Calculated properties

Q: What does DFT-r2SCAN give for Ga2Al2N3P (No. 35)?
A: The formation energy from the elements is -0.75 eV/atom.

Task: estimate the DFT-PBEsol result for Sn2Ge3C (No. 156) (-1.2% biaxial strain in the (10-10) plane).
Answer: V/N 21.9 Å3/atom

Task: estimate the DFT-r2SCAN result for scheelite-type SrMoO4 (I41/a) (remark: without LO-TO splitting).
Answer: maximum zone-center phonon frequency (no LO-TO splitting) 902 cm^-1
In the lab, it shows a highest zone-centre phonon of 888 cm⁻¹ (spontaneous Raman).

Task: estimate the PBEsol+U result for BaNiF6 (No. 148) (remark: doubtful).
Answer: hole effective mass (harmonic mean over directions) 3.083 m0

Q: What does DFT-HSE06 give for Lu2Se3 (No. 11)?
A: The V/N is 25.1 Å3/atom.

Task: estimate the MACE-MPA-0 (machine-learned potential) result for Ta4VCN4 (No. 156).
Answer: lowest zone-centre optic mode frequency (negative when imaginary) 52.04 cm^-1

Task: estimate the DFT-r2SCAN result for WNiCuAl (F-43m).
Answer: incompressibility 211 GPa

Task: estimate the DFT-PBEsol result for Ba2TiSnO6 (No. 225).
Answer: formation energy from the elements -2.77 eV/atom